{"formula": "rutile-type silica", "case": "under 5 GPa", "xc": "non-SCC DFTB (tight binding)", "volume [Å³/atom]": 7.4, "experiment": "SiO2 (P42/mnm) at ambient pressure: volume = 7.75 Å³/atom (diffraction)"}